Computed values

ScIr₅PtSnB (Imm2) | r²SCAN | G-modulus 118 GPa | tensile modulus 308 GPa
Ta₂VBi (P4/mmm) | r2SCAN+rVV10 | net magnetization 0.0 μ_B/atom
W₂Si₂O₇ (C2/m) | HSE06 | formation energy from the elements -2.1 eV/atom
Ti₁₁CrGa₆ (P6̄2m) | r²SCAN | G-modulus 74 GPa | tensile modulus 183 GPa
LiScRhBi (F4̄3m) | r²SCAN | mass density 8.64 g/cm³ | energy above the lowest-energy combination of other phases 75 meV per atom | cohesive energy per atom 4.04 eV/atom
NiSO₃·5H₂O (P1) | r2SCAN+rVV10 (remark: the magnetic order is undecided) | net magnetization 0.1 μ_B/atom
LaY₂GaO₆ (Ibca) | r²SCAN | cell volume per atom 15 Å^3/atom
Ag₆MgMo₁₀O₃₃ (P1) | r2SCAN+U | formation energy from the elements -1.7 eV/atom
Nd2Zr3N3 (P2/c) | r²SCAN | mass density 7.22 g/cm³ | energy above the lowest-energy combination of other phases 49 meV per atom | N(EF) 0.58 per eV per atom
Sc₂Fe₃Si₃ (C2/m) | r²SCAN | cell volume per atom 15 Å^3/atom
SrNbSe₃ (Pnma) | r²SCAN | largest hopping integral in the frontier d bands 0.250 eV | energy spread of the frontier d-orbital levels 0.19 eV | W (frontier d-orbital bandwidth) 2.06 eV | electronic dimensionality from the connectivity of the dominant hopping integrals 3
Pd7Pt6Cu19 (R-3m) | r²SCAN | formation energy from the elements -0.1 eV/atom
double perovskite La₂MgSnO₆ | HSE06 | formation energy from the elements -2.9 eV/atom
CoGaGeO₅ (P2₁/c) | r2SCAN+U | cell volume per atom 10 Å^3/atom
PdSiS₃ (Pmma) | HSE06 | computed bandgap 1.3 eV
Fe(SCN)2 (C2/m) | r2SCAN+rVV10 | cell volume per atom 16 Å^3/atom [experiment: volume = 16.92 Å³/atom (10 K, diffraction)]
Ca₈Ti₇SiO₂₄ (P1̄) | B3LYP | cell volume per atom 11 Å^3/atom
W₉Si₃₄ (C2/m), spin-restricted | r²SCAN | formation energy from the elements 0.1 eV/atom
Mn2Zn3Sb4 (P21) | r2SCAN+rVV10 | cell volume per atom 22 Å^3/atom
MgSn₂Sb₂ (C2) | r2SCAN+rVV10 | cell volume per atom 34 Å^3/atom
MgTa₂Mn (P4/mmm) | r²SCAN | cell volume per atom 18 Å^3/atom
BaPd₂S₄ (P2₁/m) | HSE06 | computed Eg (direct) 2.00 eV | computed Eg (with SOC) 1.79 eV
CoRuO₂(BO₃) (P2₁/c) | r2SCAN+U | cell volume per atom 9 Å^3/atom
Mn₁₂As₃PTe₆ (Cm) | r2SCAN+rVV10 | mass density 5.28 g/cm³ | energy above the lowest-energy combination of other phases 28 meV per atom | cohesive energy per atom 3.65 eV/atom